bixbyite indium sesquioxide (space group Ia-3, no. 206), -0.75% biaxial strain in the (111) plane by hybrid DFT (HSE06) => computed E_g (direct) 2.617 eV [measured: unstrained In2O3 (Ia-3): optical gap 3.7 eV (roughly, the onset of strong absorption, above a weak onset, at an unstated temperature)]
CuNbO3 (space group R-3, no. 148) by hybrid DFT (HSE06) => computed E_g (direct) 2.299 eV, optical transition energy (median) 3.862 eV [measured: CuNbO3 (C2/m): smallest direct gap 2.09 eV (powder, diffuse reflectance)]